First-principles data

When ErHfC4 (Pmmm) is calculated with DFT-PBEsol, the unit cell dimension a is 2.706 Å, the lattice constant b is 3.628 Å, the c-axis lattice parameter is 6.135 Å, the mass per unit volume is 10.86 g cm⁻³ and the average nearest-neighbour interatomic distance is 1.883 Å.

When ZrTi2N3 (Immm) is calculated with DFT-r2SCAN, the unit cell dimension a is 3.088 Å, the lattice constant b is 4.383 Å, the c-axis lattice parameter is 9.274 Å, the mass per unit volume is 6.059 g cm⁻³ and the average nearest-neighbour interatomic distance is 2.136 Å.

When In2GaYN4 (Pm) (at 6 GPa) is calculated with DFT-r2SCAN, the unit cell dimension a is 5.417 Å, the lattice constant b is 3.473 Å, the c-axis lattice parameter is 6.150 Å, the mass per unit volume is 6.378 g cm⁻³, the average nearest-neighbour interatomic distance is 2.046 Å and the minimum distance from Y to its nearest neighbors is 2.190 Å.

We ran DFT-PBEsol on ordered Sn0.5Ge0.5Te (P2/m) (ordered P4/mmm structure) and found that its unit cell dimension a is 7.504 Å, its lattice constant b is 4.301 Å, its c-axis lattice parameter is 10.62 Å, its mass per unit volume is 6.489 g cm⁻³ and its average nearest-neighbour interatomic distance is 3.052 Å.

In the lab, ZnS (cubic (-43m), F-43m) at ambient pressure shows a density of 4.087 g/cm³ (single crystal). In the lab, ZnS (cubic (c-ZnS), F-43m) at ambient pressure shows a = 5.41 Å. When sphalerite (ZnS) (at 1.5 gigapascals) is calculated with DFT-PBE, the unit cell dimension a is 5.414 Å, the mass per unit volume is 4.079 g cm⁻³, the average nearest-neighbour interatomic distance is 2.344 Å, the minimum distance from S to its nearest neighbors is 2.344 Å, the maximum distance from S to its first-shell neighbors is 2.344 Å and the volume strain ε_V is -2.063 %.

As measured, YRh3B (Pm-3m) has a = 4.165 Å (300 K, powder X-ray diffraction). When perovskite-type YRh3B (Pm-3m) is calculated with DFT-r2SCAN, the unit cell dimension a is 4.179 Å, the mass per unit volume is 9.296 g cm⁻³ and the average nearest-neighbour interatomic distance is 2.262 Å.

When Sn2GeSi (P-4m2) (-0.5% biaxial strain in the (001) plane) is calculated with DFT-PBEsol, the unit cell dimension a is 4.263 Å, the c-axis lattice parameter is 6.071 Å, the mass per unit volume is 5.089 g cm⁻³, the average nearest-neighbour interatomic distance is 2.609 Å, the minimum distance from Sn to its nearest neighbors is 2.601 Å and the maximum distance from Sn to its first-shell neighbors is 2.632 Å.

In the lab, KCr3O8 (C2/m) shows a = 8.572, b = 5.463, c = 7.623 Å (X-ray powder diffraction, on the paper's own axes). We ran DFT-PBEsol on KCr3O8 (C2/m) (uniaxial strain ∥ [001]: -2%) and found that its unit cell dimension a is 8.642 Å, its lattice constant b is 5.438 Å, its c-axis lattice parameter is 7.466 Å, its mass per unit volume is 3.066 g cm⁻³, its average nearest-neighbour interatomic distance is 1.756 Å and its minimum distance from Cr to its nearest neighbors is 1.606 Å.